Ba2Mg2SeS3 (Pmm2) by HSE06 → ρ_calc 3.958 g/cm³, mean distance to the closest neighbouring atom 2.687 Å, lattice parameter a 4.275 Å, lattice parameter b 5.083 Å, lattice parameter c 9.626 Å, mean nearest-neighbour (NN) separation for sulfur 2.519 Å
Zr2NiAl8 (P4/mmm) by PBEsol → atomic volume 16.3 Å³ per atom
Fr2Li2Hg2Te3Se (C2) by r2SCAN+D3(BJ) (remark: doubtful: it includes the strain energy of another functional's geometry) → formation enthalpy -0.93 eV atom⁻¹
Cu₂InSc (Immm) by MS-PBEl → DOS within ~0.4 eV of EF 0.357 states/eV per atom
CrRh (Pmma) by PBEsol+SOC → DOS within ~0.2 eV of EF 1.002 states/eV per atom
Ge₂TaV₂Zr (P4mm) by PBEsol → atomic volume 15.6 Å³ per atom
ZrAuIn (F-43m) by LDA → atomic volume 21.5 Å³ per atom
Al₄Ir₅Nb (P4/mmm) by r2SCAN → bulk resistivity at room temperature 4.9 μΩ cm
scheelite-type lanthanum arsenate by r2SCAN → lowest zone-center optical phonon frequency (negative if imaginary) 111.9 1/cm, average ε∞ 3.729, isotropically averaged refractive index n(λ → ∞) 1.931, birefringence n∥ − n⊥ relative to the optic axis -0.016
MgCd3Ge8 (R-3m) by MACE-MPA-0 (machine-learned potential) → Debye characteristic temperature from elastic data 155.9 K
Ag₃Mg₂Sc₂Zn (P-4m2) by r2SCAN → formation enthalpy -0.29 eV atom⁻¹
hcp Ag (P63/mmc), +2% biaxial strain in the (11-20) plane, other dimensions held by WC → computed VBM–CBM gap 0.00 eV; vs experiment: unstrained Ag (phase not stated): band gap = 0 eV (a metal, no gap)
RbBiOTe (R3m) by PBEsol (remark: without LO-TO splitting) → highest phonon wavenumber at q = 0 (without LO–TO splitting) 261 1/cm
Ca4As2BrI (R-3m) by PBEsol → lowest zone-center optical phonon frequency (negative if imaginary) 44.10 1/cm, average ε∞ 6.407, isotropically averaged refractive index n(λ → ∞) 2.531, birefringence n∥ − n⊥ relative to the optic axis -0.167
ordered Mg₀.₅Hg₀.₅S (R-3m) by PBEsol → reciprocal of the direction-averaged inverse hole effective mass 0.952 mₑ, c11 54.12 GPa, c12 26.65 GPa, c13 32.99 GPa, c33 196.0 GPa
L12 Cu₃Pt, +2.4% (001) biaxial strain, out-of-plane dimension fixed by MEAM (force field) → strain energy Es 14.27 meV per atom, average of the two in-plane principal stresses (tension taken as positive) 7.050 GPa
InV₂Zn₅ (C222) by LDA → magnetic moment 0.54 μB/atom
Al₄As₃BSb₂ (R3m) by PET-OMat-S (machine-learned potential) → G_Hill 30.55 GPa, Young's modulus (Voigt–Reuss–Hill average) 78.37 GPa, c11 94.87 GPa, c12 38.13 GPa, c13 35.94 GPa, c33 136.8 GPa
Cu3SbSe4 (P-43m) by PBEsol → atomic volume 22.2 Å³ per atom; vs experiment: Cu3SbSe4 (I-42m): volume = 22.59 Å³/atom (diffraction)
CdCu₂S₄Ti (I-42m), uniaxial [100] strain of -0.5% by PBEsol+DMFT → computed VBM–CBM gap 0.69 eV
La3Y3Al2C2 (Fmmm) by PBEsol → formation enthalpy -0.28 eV atom⁻¹
cesium hexachloroantimonate(V) (CsSbCl₆) (R-3), biaxially strained by -2.4% in the (0001) plane by WC → atomic volume 29.3 Å³ per atom
BeHgTe₄Zn₂ (I-4) by DD-r2SCANH → computed direct band gap 2.084 eV
F₆O₂Rh (P-1), at 2 gigapascals by rVV10 → lowest zone-center optical phonon frequency (negative if imaginary) 85.68 1/cm
ordered Mg₀.₂Cd₀.₂Zn₀.₆Se (Imm2) by r2SCAN (remark: without LO-TO splitting) → highest phonon wavenumber at q = 0 (without LO–TO splitting) 330 1/cm
ordered MgS₀.₅Se₀.₅ (P-4m2) by PET-OMat-S (machine-learned potential) → atomic volume 25.0 Å³ per atom
AuSbSe₂ (R-3m) by LDA → atomic volume 29.7 Å³ per atom
MoRu (Pmma) by PBEsol → computed VBM–CBM gap 0.00 eV; vs experiment: Mo0.5Ru0.5 (alloy): band gap = 0 eV (a metal, no gap)
Au₃MgTi₂ (P4/mmm) by PBEsol → atomic volume 16.7 Å³ per atom
ZrSiC2 (P3m1), +2.4% biaxial strain in the (0001) plane, other dimensions held by PBEsol → strain energy Es 16.00 meV per atom, average of the two in-plane principal stresses (tension taken as positive) 7.993 GPa
Al₄GaRhSc (P4/mmm) by PBEsol → atomic volume 16.6 Å³ per atom
AlGa₂N₂P (Imm2), biaxially strained by +1% in the (100) plane by HSE06 → computed VBM–CBM gap 0.89 eV